DFT (PBEsol) run on NiSi₂ (nickel disilicide) [I4/mmm, #139] finished: volume = 12.5 Å³ per atom; vs experiment: NiSi2 (Fm-3m): volume 13.17 Å³/atom (diffraction)
rev-vdW-DF2 run on BN [P-6m2], +3% uniaxial strain along [11-20], other dimensions held finished: energy relative to the unstrained cell = 20.69 meV/atom, uniaxial stress, positive in tension = 24.60 GPa
PET-OMat-S (machine-learned potential) run on intermetallic MnFe₂Co [P-6m2, #187] (remark: without LO-TO splitting) finished: highest zone-center phonon = 278 cm⁻¹
DFT (PBEsol) run on TiWCN [P3m1], -1% uniaxial strain along [0001] finished: magnetic moment = 0.12 μB per atom
DFT (PBE) run on intermetallic Li₂NaBi [Fm-3m, #225] finished: formation energy = -0.50 eV per atom
DFT (PBEsol) run on intermetallic Ag₃CuNi₂Sn₂ [Pm, #6] finished: lattice constant a = 4.641 Å, lattice constant b = 4.457 Å, lattice constant c = 5.960 Å, density = 9.994 g/cm³, mean distance to the nearest neighbour = 2.671 Å, β of the conventional cell = 90.41 °
DFT (PBE) run on EuBi₂O₄Br [P4/mmm, #123], under biaxial strain of -1.2% in the (001) plane finished: magnetic moment = 0.75 μB per atom
DFT (r2SCAN) run on sodium lanthanum zirconium oxide NaLaZr₂O₆ [Pmma, #51], Pmma configuration, 67% heteroatomic pairs finished: formation energy = -3.52 eV per atom
AM05 run on strontium lead tin oxide SrPbSn₂O₆ [I-42m, #121] (remark: doubtful: it includes the strain energy of another functional's geometry) finished: formation energy = -1.87 eV per atom
MACE-MPA-0 (machine-learned potential) run on HfV₂C₂Si [P3m1, #156] (remark: without LO-TO splitting) finished: highest zone-center phonon = 579 cm⁻¹
DFT (PBEsol) run on α-molybdenum diboride, under biaxial strain of -2% in the (0001) plane finished: density of states within about 0.2 eV of the Fermi level = 0.482 states/eV per atom, mean Fermi velocity = 6.542 10⁵ m/s, energy relative to the unstrained cell = 11.75 meV/atom, mean in-plane stress, positive in tension = -11.45 GPa
DFT (PBEsol) run on Li₂Cu₂NCl [Immm, #71], under biaxial strain of +1.5% in the (010) plane finished: lattice constant a = 4.045 Å, lattice constant b = 8.291 Å, lattice constant c = 11.59 Å, density = 3.253 g/cm³, mean distance to the nearest neighbour = 1.939 Å, shortest distance from Li to its first shell of neighbours = 1.993 Å
DFT (LDA) run on tantalum molybdenum sulfide TaMoS₄ [P-3m1, #164] (remark: doubtful: it includes the strain energy of another functional's geometry) finished: formation energy = -1.14 eV per atom
DFT (PBEsol) run on tantalum phosphide Ta₅P₆ [P6₃/mcm, #193] finished: volume = 16.4 Å³ per atom
revPBE run on iron cobalt boride FeCoB [Pbcm, #57], uniaxial strain ε = +1.5% along [001] finished: density of states within about 0.4 eV of the Fermi level = 0.801 states/eV per atom, spin polarisation near the Fermi level = -41.18 %, largest spin moment on one atom = 2.088 μB
DFT (PBEsol) run on HgGeSe₂, 2D sheet finished: mean distance to the nearest neighbour = 2.595 Å, height between the outermost atoms = 4.723 Å, lattice constant a = 4.116 Å, mean distance from the Hg site to its 4 nearest neighbours = 2.576 Å